DFT results

formula & space group & system & functional & remark & volume [Å³/atom] & lab value \\
\hline
tetragonal Ni$_2$Cu$_2$Al$_3$ & I4mm & -2.4% biaxial strain parallel to (001) & PET-MAD-S 1.6 (machine-learned potential) & - & 11.8 & - \\
Mo$_2$AlC MAX phase & P6$_3$/mmc & - & DFT-PBEsol & - & 13.0 & - \\
Mo2Pt2Se5Te3 & P3m1 & - & r²SCAN+rVV10 & - & 23.3 & - \\
orthorhombic PuSn$_2$ & Cmmm & - & DFT-PBEsol & - & 24.9 & - \\
alpha-MoB2 & P6/mmm & -0.5% uniaxial strain along [1-100] & hybrid DFT (HSE06) & - & 8.6 & unstrained MoB2 (P6/mmm): volume = 8.14 Å³/atom (diffraction) \\
C2N2Se & Cmce & - & MACE-MPA-0+D3(BJ) (machine-learned potential) & doubtful: it relaxed to a cell whose proportions differ from the given one's by over 8% & 21.9 & C2N2Se (Pbca): volume = 18.94 Å³/atom (200 K, diffraction) \\
orthorhombic WMo$_3$VC$_5$ & Amm2 & uniaxial [001] strain of -1% & DFT-PBEsol & - & 9.9 & - \\
tetragonal Au$_2$InBi & P4/mmm & uniaxial [100] strain of -2.25% & HSEsol & doubtful: the k-mesh, or the interpolation on it, may be too coarse & 23.8 & - \\
tetragonal Ti$_4$MnMoNi$_2$ & P4/mmm & - & r²SCAN+rVV10 & - & 13.8 & - \\
Y3Co3Sn & Cmcm & - & MACE-MPA-0 (machine-learned potential) & - & 20.1 & - \\
rhombohedral Mo$_6$Al$_7$ & R$\bar{3}$m & uniaxial [0001] strain of -1% & DFT-PBEsol & - & 14.6 & - \\
trigonal W$_2$TiMoSe$_8$ & P3m1 & - & rev-vdW-DF2 & - & 20.9 & - \\
tetragonal NaLaPb$_2$O$_6$ & P4/mmm & - & PET-MAD-S 1.6 (machine-learned potential) & - & 15.0 & - \\
monoclinic ordered GaSb$_{0.25}$As$_{0.75}$ & Cm & uniaxial [001] strain of +3% & r²SCAN+SOC & - & 24.7 & - \\
monoclinic Ag$_5$Si$_3$ & C2/m & - & DFT (r2SCAN) & - & 17.3 & - \\
tetragonal Cs$_2$TaCl$_4$I$_2$ & I4/mmm & - & PET-MAD-S 1.6 (machine-learned potential) & - & 35.5 & - \\
Ir7Co & I4/mmm & - & DFT (r2SCAN) & - & 13.9 & - \\
monoclinic CsRbAgSb & P2$_1$/m & - & DFT (r2SCAN) & - & 40.2 & - \\
tetragonal Rh$_4$AuSn$_3$ & P4/mmm & - & DFT-PBEsol & - & 16.2 & - \\
monoclinic C$_2$H$_4$N$_2$S$_2$ & P2$_1$/c & under 2 GPa pressure & vdW-DF2 & - & 11.7 & - \\
hexagonal ScZrSnN & P$\bar{6}$m2 & - & MACE-MPA-0 (machine-learned potential) & - & 17.3 & - \\
cubic Rh$_7$Ag & Fm$\bar{3}$m & - & GFN1-xTB (tight binding) & - & 14.8 & - \\
orthorhombic Li$_2$MgBr$_4$ & Cmmm & uniaxial [010] strain of +1.6% & DFT-PBEsol & - & 23.1 & - \\
trigonal Ni$_2$Cu$_2$In$_5$Bi & P3m1 & - & DFT (r2SCAN) & - & 19.2 & - \\
tetragonal Hg$_2$Zn$_5$S$_7$ & I$\bar{4}$m2 & -3% biaxial strain parallel to (001) & hybrid DFT (HSE06) & - & 21.0 & - \\
monoclinic ordered BaMnRhAs$_{1.5}$P$_{0.5}$ & C2 & under 3 GPa pressure & DFT-PBEsol & - & 19.2 & - \\
orthorhombic Zr$_3$Pb$_3$C$_4$Ge$_2$ & Pmm2 & - & PET-OMAD-S (machine-learned potential) & - & 20.5 & - \\
monoclinic BaCa$_5$O$_6$ & C2/m & +1.5% biaxial strain parallel to (001) & hybrid DFT (HSE06) & - & 15.4 & - \\
Hg3STe2 & C2 & C2 order with 38% unlike pairs & hybrid DFT (HSE06) & - & 32.0 & - \\
HfO2 & Pbcn & - & DFT (r2SCAN) & - & 12.1 & HfO2 (P21/c): volume = 11.53 Å³/atom (diffraction) \\
trigonal Al$_3$As$_2$Se & P$\bar{3}$m1 & - & DFT (r2SCAN) & - & 18.7 & - \\
monoclinic Pb$_2$Zr$_3$O$_8$ & C2/m & +0.5% biaxial strain parallel to (010) & hybrid DFT (HSE06) & - & 16.4 & - \\